Calculated properties

compound; space group; case; experiment; functional; remark; result
α-nitrogen (N); -; at 0.5 GPa; -; r²SCAN+D3(BJ); doubtful: the pseudopotential, basis or grid may have caused an error; hole mass (harmonic mean over directions) 7.896 m_e
Cu2AlBS4; Aem2; -; -; revTPSS; -; "onset of strong absorption (10 per μm) 2.507 eV; reflectance at 589 nm 28.35 %; refractive index at 589 nm 3.273; extinction coefficient at 589 nm 0.114; refractive index at 193 nm 2.815; extinction coefficient at 193 nm 1.785"
SrSnO₃; Imma, No. 74; +2% biaxial strain in the (100) plane; unstrained SrSnO3 (Pnma): band gap 4.0 eV (approximate value); LDA; -; theoretical band gap 1.49 eV
NaCdI3; R-3; +1% biaxial strain in the (0001) plane; -; vdW-DF2; -; "hole mass (harmonic mean over directions) 1.546 m_e; energy relative to the unstrained cell 0.517 meV/atom; mean in-plane stress, positive in tension 0.270 GPa"
TiNi₇; P6̄m2, No. 187; on the lattice of VNi7; -; mBEEF; doubtful; "density of states within about 0.2 eV of the Fermi level 0.951 states/eV per atom; spin polarisation near the Fermi level -64.87 %"
BaCaTaNbO₆; F4̄3m, No. 216; +1% uniaxial strain along [001]; -; r²SCAN+SOC; -; "density of states within about 0.2 eV of the Fermi level 0.266 states/eV per atom; energy relative to the unstrained cell 1.279 meV/atom; uniaxial stress, positive in tension 3.056 GPa"
BiSF; P6₃mc, No. 186; -; -; r²SCAN+D3(BJ); -; "density 6.759 g/cm³; mean distance to the nearest neighbour 2.554 Å; lattice constant a 4.038 Å; lattice constant c 9.047 Å; mean distance from the S site to its 3 nearest neighbours 2.745 Å"
BaCdTiSe4; P21/m; +1% biaxial strain in the (100) plane; -; r2SCAN; -; "hole mass (harmonic mean over directions) 1.137 m_e; energy relative to the unstrained cell 0.554 meV/atom; mean in-plane stress, positive in tension 0.349 GPa"
beta-InSe; -; at 0.5 GPa; InSe (P63/mmc) at ambient pressure: band gap 1.34 eV (12 K, photoluminescence); evGW0@PBEsol; -; theoretical band gap 1.22 eV
CdHg₄Se₅; I4̄, No. 82; -; -; Stillinger-Weber (force field); -; bulk modulus 52 GPa
AgCuAl2Se4; Amm2; -; -; HSE06; -; theoretical band gap 1.77 eV
Mg3CdSnO6; R3m; -; -; r²SCAN+D3(BJ); -; density of states within about 0.4 eV of the Fermi level 0.277 states/eV per atom
ZrSn₂S₆; R3̄, No. 148; -; -; rVV10; -; theoretical band gap 0.24 eV
Fe₃Co₄Pd; Pm, No. 6; -; -; PBEsol; -; net moment 1.87 μB/atom
Ag₂ZnSnSTe₃; Cm, No. 8; -; -; r2SCAN; -; energy of formation -0.30 eV/atom
Si5Ge3C2; Cm; at 3 GPa; -; r2SCAN; -; "longest distance from Si to its first shell of neighbours 2.335 Å; change in volume -2.529 %"